Task: estimate the revTPSS result for hexagonal BaMnO3 [P6_3mc].
Answer: formation energy -2.40 eV atom⁻¹

Experiment gives KTaO3 (Pm-3m) a highest zone-centre phonon of 546 cm⁻¹ (single crystal, 300 K, hyper-Raman scattering).
Q: What does PBE+D3 give for cubic perovskite KTaO3 (remark: without LO-TO splitting)?
A: The highest-frequency Γ mode without LO–TO splitting is 522 cm-1.

Task: estimate the BEEF-vdW result for C15 ScAl2.
Answer: V/N 18.0 Å3/atom

In the lab, Bi12SiO20 (I23) shows a shear modulus of 33 GPa, a Young's modulus of 84 GPa, a Poisson's ratio of 0.28, a C12 of 29.4 GPa (sillenite) and a C44 of 24.7 GPa (cubic, single crystal, 298 K).
Q: What does r2SCAN give for Bi12SiO20 [I23]?
A: The orientation-averaged shear modulus G is 31.2 GPa, the isotropic modulus of elasticity E is 80.4 GPa, the Poisson's ratio of a randomly oriented polycrystal is 0.288, the C12 is 30.5 GPa, the C13 is 30.5 GPa and the C44 is 22.8 GPa.

Q: What does HSEsol give for trigonal PtSe2 [P-3m1]?
A: The calculated lowest direct bandgap is 0.87 eV.

Measurements on Cu4O3 (I41/amd) find an optical gap of 1.37 eV (the onset of strong absorption, above a weaker tail, at room temperature, by optical absorption, on a film).
Q: What does HSE06 give for paramelaconite (Cu4O3) (on the r2SCAN structure)?
A: The calculated VBM–CBM gap is 2.53 eV.

In the lab, ScAl3 (Pm-3m) shows a shear modulus of 68 GPa (L1_2, 298 K), a Young's modulus of 166 GPa (L1_2, 298 K) and a Poisson's ratio of 0.22 (L1_2, 298 K).
Task: estimate the rVV10 result for L12 ScAl3.
Answer: orientation-averaged shear modulus G 72.2 GPa, isotropic modulus of elasticity E 170 GPa, Poisson's ratio of a randomly oriented polycrystal 0.180, C11 182 GPa, C12 41.7 GPa and C13 41.7 GPa

Measurements on BaMn2As2 (I4/mmm) find a Debye temperature of 246 K (tetragonal ThCr2Si2-type, calorimetric, low-temperature heat capacity).
Task: estimate the optB88-vdW result for tetragonal BaMn2As2 [I4/mmm].
Answer: longitudinal sound speed 3.94 km/s, shear wave velocity 2.27 km/s and TD 266 K

Task: estimate the MS2 result for K3SbS4 [Cmc21].
Answer: calculated VBM–CBM gap 2.76 eV

Q: What does LDA give for cubic Be3Mn4Si3O12S [P-43n]?
A: The C33 is 168 GPa, the C44 is 52.3 GPa and the C66 is 52.3 GPa.

Q: What does r2SCANh give for tetragonal InPS4 [I-4]?
A: The formation energy is -0.51 eV atom⁻¹.

Q: What does vdW-DF-cx give for orthorhombic BiPS4 [Ibca]?
A: The formation energy is -0.34 eV atom⁻¹.

Task: estimate the r2SCAN, harmonic result for scheelite-type BaWO4 [I41/a].
Answer: highest vibrational frequency at Γ including longitudinal-transverse optical splitting 938 cm-1

When EuS (Fm-3m) is measured, the zone-centre TO phonon is 178 cm⁻¹ (300 K).
Task: estimate the HSEsol result for rock-salt EuS [Fm-3m].
Answer: ωTO(Γ) 179 cm-1

Task: estimate the rVV10 result for orthorhombic TiOBr [Pmmn].
Answer: magnetic moment per atom 0.00 μB per atom

As measured, LiI (Fm-3m) has a cohesive energy of 130 kcal/mol (heat of vaporization).
Q: What does r2SCAN+rVV10 give for rock-salt LiI?
A: The atomisation energy per atom is 2.90 eV atom⁻¹.

Q: What does CAM-B3LYP give for Cs3As [P63cm] (on the r2SCAN+rVV10 structure)?
A: The calculated VBM–CBM gap is 2.85 eV.

As measured, PdH (Fm-3m) has a bulk modulus of 159 GPa (X-ray diffraction to 100 GPa).
Q: What does rev-vdW-DF2 give for cubic PdH [Fm-3m]?
A: The compression modulus is 185 GPa.

Task: estimate the optB88-vdW result for C15 LaPt2 [Fd-3m].
Answer: formation energy -1.12 eV atom⁻¹

In the lab, SiP (Cmc21) shows a band gap of 1.71 eV.
Task: estimate the r2SCANh result for orthorhombic SiP [Cmc2_1] (on the r2SCAN+rVV10 structure).
Answer: calculated lowest direct bandgap 2.06 eV

Task: estimate the revPBE+D3 result for NiNb2O6 [Pbcn] (remark: D3 may have made this false).
Answer: magnetic moment per atom 0.22 μB per atom

Task: estimate the r2SCAN result for D022 VAl3.
Answer: V/N 14.4 Å3/atom

When Bi3O4Cl (C2/c) is measured, the optical gap is 2.79 eV (powder, indirect).
Q: What does G₀W₀@r2SCAN, plus r2SCAN's shift by spin-orbit coupling give for monoclinic Bi3O4Cl [C2/c] (on the r2SCAN structure)?
A: The calculated VBM–CBM gap is 3.75 eV.

Q: What does rVV10 give for monoclinic Y2Mo4O15 [P2_1/c]?
A: The formation energy is -2.60 eV atom⁻¹.